1. Nb1 O5 Ta1 (No. 6), under uniaxial strain of -2.25% in the [100] direction: PBE strain-induced change in total energy 5.317 meV atom⁻¹, axial stress under uniaxial loading (tensile positive) -5.167 GPa
2. F1 Na1 (No. 194): PET-MAD-S 1.6 (machine-learned potential) formation energy from the elements -2.9 eV per atom; vs experiment: F1 Na1 (Fm-3m): formation enthalpy -573.65 kJ/mol, or -2.9727 eV/atom (298.15 K)
3. As1 Ga3 Sb2 (No. 156): PBEsol cell parameter a 4.228 angstrom, unit cell dimension c 10.35 angstrom, volumetric mass density 5.466 g/cm3, average nearest-neighbor distance 2.553 angstrom, shortest center-to-vertex distance in the As coordination polyhedron 2.467 angstrom, longest As bond length in the first coordination shell 2.550 angstrom
4. Zr3AlC2 MAX phase (P63/mmc): PBEsol average volume per atom 16 Å3/atom
5. ordered Hg0.5Zn0.5Se0.5Te0.5 (No. 3), biaxial ε_∥ = -3%, (001) plane: MACE-MPA-0 (machine-learned potential) strain-induced change in total energy 8.075 meV atom⁻¹, mean in-plane stress (negative in compression) -1.661 GPa
6. Al1 N4 Sc2 Y1 (No. 119): PBEsol average volume per atom 11 Å3/atom
7. Al1 Ga1 O3 (No. 146), biaxial ε_∥ = +3%, (0001) plane: PBE+D3 directionally averaged hole effective mass (harmonic mean) 1.553 m_0
8. Br4 Pa1 (No. 141): MACE-MPA-0 (machine-learned potential) average volume per atom 33 Å3/atom; vs experiment: volume 30.98 Å³/atom (diffraction)
9. Mg1 S3 Se3 Zn5 (No. 156): PET-MAD-S 1.6 (machine-learned potential) elastic stiffness coefficient c44 24.01 GPa, Poisson's ratio ν_H in the Hill approximation 0.307, longitudinal wave speed c_L in a polycrystal 4.850 km s⁻¹, polycrystalline transverse sound velocity 2.561 km s⁻¹, elastic Debye temperature θ_D 305.7 K
10. Al1 In1 O6 Zn3 (No. 160), under 5 GPa: PBEsol (remark: doubtful: the gap is so narrow that the bands may be crossed or inverted) calculated E_g (direct) 0.041 eV
11. Co1 Rh1 (No. 221): MACE-MPA-0 (machine-learned potential) average volume per atom 13 Å3/atom
12. S2 Sn1 (No. 227), biaxial ε_∥ = -0.5%, (001) plane: PBE strain-induced change in total energy 0.254 meV atom⁻¹, mean in-plane stress (negative in compression) -0.326 GPa
13. C5 Nb1 Si4 (No. 156): GFN1-xTB (tight binding) calculated band gap 0.0 eV
14. TlCl (Pm-3m): GW (G0W0 from PBE) calculated E_g (direct) 3.211 eV; vs experiment: smallest direct gap 3.41 eV (CsCl structure, 4.2 K, X6+ to X6-)
15. Ge1 N4 Sn2 (No. 6): PBE0@PBE calculated band gap 1.9 eV
16. S1 Se1 Zr1, atomically thin sheet: HSE06 calculated E_g (direct) 1.616 eV
17. C4 Hf5 N1 (No. 166): r²SCAN average volume per atom 12 Å3/atom
18. Al8 Rb1 Y1 (No. 12), biaxial ε_∥ = +1.5%, (010) plane: LDA cell parameter a 12.16 angstrom, unit-cell edge length b 4.294 angstrom, unit cell dimension c 8.678 angstrom, volumetric mass density 3.071 g/cm3, average nearest-neighbor distance 2.732 angstrom, shortest center-to-vertex distance in the Rb coordination polyhedron 3.389 angstrom
19. ordered In0.6Al0.4As (No. 119): PBEsol average electron effective mass 0.03 m_0
20. wurtzite BeO, biaxial ε_∥ = +2.4%, (10-10) plane: HSE06 calculated E_g (direct) 8.981 eV; vs experiment: unstrained BeO (P63mc): band gap 10.6 eV
21. AgCu5Cl6 (P3m1): PET-OMat-S+D3(BJ) (machine-learned potential) formation energy from the elements -0.5 eV per atom
22. Ba2 Fe1 Nb1 O6 (No. 38), (001) biaxial strain, ε_∥ = +1.6%, ε_⊥ = 0: PBE (remark: doubtful) strain-induced change in total energy 5.041 meV atom⁻¹
23. beta1-PdZn, under uniaxial strain of +1% in the [100] direction: PW91 average volume per atom 14 Å3/atom; vs experiment: unstrained PdZn (P4/mmm): volume 14.06 Å³/atom (diffraction)
24. Ag1 Al1 Cu1 (No. 156), under 9 GPa: PBEsol min. optical phonon freq. at Γ (imag. as negative) 92.91 cm⁻¹
25. ordered RuGe0.25Si0.75 (No. 146): PET-MAD-S 1.6 (machine-learned potential) B_0 159 GPa
26. Ca1 I2 O2 Zr1 (No. 99): PBE+D3(BJ) (remark: doubtful) directionally averaged hole effective mass (harmonic mean) 0.695 m_0
27. ordered TlGaSe0.5Te1.5 (No. 42), under uniaxial strain of +1.5% in the [100] direction: PBEsol strain-induced change in total energy 1.210 meV atom⁻¹, axial stress under uniaxial loading (tensile positive) 0.950 GPa
28. AuCu3-type LaPb3, biaxial ε_∥ = -1%, (001) plane: r²SCAN+SOC (remark: doubtful) Fermi-surface average of v_F 4.330 10⁵ m/s
29. Ca1 Pb1 Te2 (No. 123), biaxial ε_∥ = +2.4%, (001) plane: PBE average electron effective mass 0.15 m_0
30. Br4 Cd3 Cl2 (No. 2): r²SCAN (remark: doubtful) directionally averaged hole effective mass (harmonic mean) 1.209 m_0
31. C1 Ge1 Pb1 Si1 (No. 156), biaxial ε_∥ = -3.6%, (0001) plane: PW91 (remark: doubtful: it includes the strain energy of another functional's geometry) strain-induced change in total energy 58.16 meV atom⁻¹
32. Lu2Mn2O5 (Pbam): r²SCAN net magnetic moment μ 0.0 μ_B/atom